Calculated properties

RuZr4 [I4/m, no. 87] | r²SCAN+SOC | electronic DOS in a window of about ±0.2 eV centered on the Fermi energy: 1.055 states/eV per atom
Au2CaSrZn [Imm2, no. 44] | r²SCAN | electronic DOS in a window of about ±0.2 eV centered on the Fermi energy: 0.423 states/eV per atom
Al3Ga2Zr [P-4m2, no. 115] | HISS | electronic DOS in a window of about ±0.2 eV centered on the Fermi energy: 0.231 states/eV per atom
hexagonal MoP, +1.5% biaxial strain in the (0001) plane | OFR2 | electronic DOS in a window of about ±0.2 eV centered on the Fermi energy: 0.440 states/eV per atom | average band velocity magnitude at E_F: 5.600 10⁵ m/s | elastic strain energy: 7.350 meV atom⁻¹ | mean biaxial stress (tension positive): 5.547 GPa
AlRh2Ta [Fm-3m, no. 225] | WC | electronic DOS in a window of about ±0.2 eV centered on the Fermi energy: 1.070 states/eV per atom | average band velocity magnitude at E_F: 2.506 10⁵ m/s
SSiY2 [P4/mmm, no. 123], on the lattice of Y2SiSe | r²SCAN+SOC | electronic DOS in a window of about ±0.2 eV centered on the Fermi energy: 0.174 states/eV per atom | average band velocity magnitude at E_F: 5.636 10⁵ m/s
ordered Si0.5Ge0.5 [Iba2, no. 45] | r²SCAN | electronic DOS in a window of about ±0.2 eV centered on the Fermi energy: 0.072 states/eV per atom
C2N3Ru2W3 [P-6m2, no. 187] | PBEsol | electronic DOS in a window of about ±0.2 eV centered on the Fermi energy: 0.724 states/eV per atom | spin polarization near E_F: 4.17 % | highest spin moment of any atom: 0.154 μB
MgNbZn2 [P4/mmm, no. 123], on the lattice of NbZn2Al | r²SCAN | electronic DOS in a window of about ±0.2 eV centered on the Fermi energy: 0.402 states/eV per atom | average band velocity magnitude at E_F: 4.660 10⁵ m/s | Drude plasma energy ħω_p averaged over directions: 4.388 eV | in-plane Drude plasma frequency: 4.516 eV | free-carrier plasma energy in the c direction: 4.122 eV | directionally averaged resistivity–mean free path product: 15.06 10⁻¹⁶ Ω m²
Co4LaPd [Cmmm, no. 65] | r²SCAN | electronic DOS in a window of about ±0.2 eV centered on the Fermi energy: 0.623 states/eV per atom | spin polarization near E_F: -58.29 % | highest spin moment of any atom: 1.863 μB
A15 AuNb3 | r²SCAN+SOC | electronic DOS in a window of about ±0.2 eV centered on the Fermi energy: 1.390 states/eV per atom
B2 RhGa [Pm-3m] | WC | electronic DOS in a window of about ±0.2 eV centered on the Fermi energy: 0.433 states/eV per atom | average band velocity magnitude at E_F: 4.648 10⁵ m/s
Mo3Nb2Ta [Cmmm, no. 65] | HSE06 | electronic DOS in a window of about ±0.2 eV centered on the Fermi energy: 0.572 states/eV per atom
Ca2PtZn [Amm2, no. 38] | HSE06 | electronic DOS in a window of about ±0.2 eV centered on the Fermi energy: 0.429 states/eV per atom | average band velocity magnitude at E_F: 5.775 10⁵ m/s | Hill shear modulus: 20.52 GPa | VRH Young's modulus: 53.35 GPa | ν_H: 0.300 | polycrystalline longitudinal sound velocity: 3.566 km s⁻¹
InNiPt2 [P4/mmm, no. 123] | r²SCAN | electronic DOS in a window of about ±0.2 eV centered on the Fermi energy: 0.553 states/eV per atom | average band velocity magnitude at E_F: 3.927 10⁵ m/s | spin polarization near E_F: -55.85 % | highest spin moment of any atom: 0.703 μB
Au5Cu [P-62m, no. 189], on the lattice of Au5Ag | LDA | electronic DOS in a window of about ±0.2 eV centered on the Fermi energy: 0.304 states/eV per atom
L12 Mn3Ge [Pm-3m], +1% biaxial strain in the (001) plane | optB86b-vdW | electronic DOS in a window of about ±0.2 eV centered on the Fermi energy: 1.178 states/eV per atom | average band velocity magnitude at E_F: 1.837 10⁵ m/s | spin polarization near E_F: 55.67 % | highest spin moment of any atom: 1.695 μB | elastic strain energy: 0.496 meV atom⁻¹ | mean biaxial stress (tension positive): 0.704 GPa [experiment: unstrained Mn3Ge (Pm-3m): ordered moment 0.87 μB (powder, for Mn, saturation magnetisation per Mn)]
Al5Mg [P-6m2, no. 187] | PBEsol+D3 | electronic DOS in a window of about ±0.2 eV centered on the Fermi energy: 0.422 states/eV per atom
In2Te [C2/m, no. 12], -1.5% biaxial strain in the (001) plane | HSE06 | electronic DOS in a window of about ±0.2 eV centered on the Fermi energy: 0.263 states/eV per atom
N3Ti2Y [I4/mmm, no. 139] | r²SCAN | electronic DOS in a window of about ±0.2 eV centered on the Fermi energy: 0.403 states/eV per atom
Al6CuZn2 [P-62m, no. 189] | HISS | electronic DOS in a window of about ±0.2 eV centered on the Fermi energy: 0.229 states/eV per atom
Ni3Au2Bi [P-6m2] | r²SCAN | electronic DOS in a window of about ±0.2 eV centered on the Fermi energy: 0.846 states/eV per atom
ZrAgZn2 [P4/mmm] | TM | electronic DOS in a window of about ±0.2 eV centered on the Fermi energy: 0.714 states/eV per atom
S5TeZr3 [P3m1, no. 156] | revTPSS | electronic DOS in a window of about ±0.2 eV centered on the Fermi energy: 0.221 states/eV per atom